orthorhombic BaPb(010) (Cmcm), film thickness 19.4 Å by PBEsol => density of states within about 0.2 eV of the Fermi level 0.397 states/eV per atom
rhombohedral ordered InSe0.5S0.5 (R3m), sheet, 4-layer by SCAN (remark: doubtful) => ionization potential 5.55 eV
rhombohedral Mg3Zn3Se5O (R3), neutral zinc vacancy (V(Zn)) (site 1 of 3), simulation box of 24 atoms by PBEsol => mean outward shift of the defect site's first shell of neighbours -0.147 Å, largest shift of a host atom 0.243 Å
Ta3MoCo2 (Fmm2), (110) surface, 6.4 Å film by PBEsol => work function 4.50 eV
NiAuSn6Bi2 (C2), In substituting for Sn (site 1 of 3), 16.7% In by r²SCAN => density of states within about 0.4 eV of the Fermi level 0.435 states/eV per atom
HT-clinoenstatite magnesium metasilicate(001), film thickness 5.0 Å by rigid-ion Morse (force field) => surface energy 1.49 J/m2
cubic Li2AgCd (F-43m) by PBE => density of states within about 0.2 eV of the Fermi level 0.362 states/eV per atom, mean Fermi velocity 9.334 10⁵ m/s
rock-salt SnSe (Fm-3m), (001) surface, 8.9 Å film by PBE (remark: doubtful: it includes the strain energy of another functional's geometry) => surface energy 0.19 J/m2
9R lithium metal, gold substitutional (Au(Li)) (site 1 of 2), 1-in-48 replacement by SevenNet-l3i5 (machine-learned potential) => substitution energy -1.54 eV
monoclinic MgCd2TeS2 (Cc) by r²SCAN (remark: doubtful) => hole mass (harmonic mean over directions) 0.771 m_e
orthorhombic ordered ZnS0.25Se0.25Te0.5 (Pmm2) by MACE-MPA-0 (machine-learned potential) => volume 25.8 Å³/atom
corundum-type indium(III) oxide (R-3c), zinc-on-indium substitution (Zn(In)), 1-in-12 replacement by PBEsol => net spin moment of the cell 0.997 μB, largest spin moment on one atom 0.125 μB
orthorhombic zinc germanium nitride(010), film thickness 6.4 Å by PBEsol => calculated smallest direct gap 1.734 eV [lab value: bulk ZnGeN2 (Pna21): band gap = 3.3 eV (approximate value)]
ZrSnS2Se2, chlorine-on-selenium substitution (Cl(Se)) in a sheet, dopant: Cl, 8.33% by PBE => density of states within about 0.4 eV of the Fermi level 0.132 states/eV per atom
Ge3N4 (I-43d), Si substituting for N, 1 in 16 by optB88-vdW (remark: doubtful: it includes the strain energy of another functional's geometry) => substitution energy 3.04 eV
hexagonal HfWN2 (P-6) by PBE => formation energy -0.89 eV/atom
rhombohedral Ga2NP (R3m) by PET-MAD-S 1.6 (machine-learned potential) => formation energy -0.31 eV/atom
orthorhombic ordered Na0.5Li0.5AlO2 (C222_1) by r²SCAN => volume 11.5 Å³/atom
trigonal ordered WS0.25Se1.75 (P3m1), indium-on-tungsten substitution (In(W)) (site 1 of 4), 1-in-12 replacement by PBE+D3(BJ) => lattice constant a 3.301 Å, lattice constant c 25.40 Å, mean distance from the doped site to its 6 nearest neighbours 2.722 Å, change in volume per atom 2.202 %
cubic Li6ZnCl8 (Fm-3m), neutral copper interstitial defect (Cu(i)), 30-site supercell, all Δμ = 0 relative to the elemental phases by PBEsol => formation energy 2.74 eV
rhombohedral VWCN (R3m), oxygen-on-nitrogen substitution (O(N)), dopant: O, 25% by PBE => density of states within about 0.4 eV of the Fermi level 0.513 states/eV per atom
cubic ordered Sc0.75Al0.25N (Pm-3m) by PET-OMat-S (machine-learned potential) => formation energy -1.68 eV/atom
CdI2-type platinum diselenide by PBE+D3(BJ) => volume 19.8 Å³/atom [lab value: volume = 20.18 Å³/atom (diffraction)]
rhodplumsite (Rh3Pb2S2), phosphorus-on-sulfur substitution (P(S)), 1-in-8 replacement by PBEsol => substitution energy 0.46 eV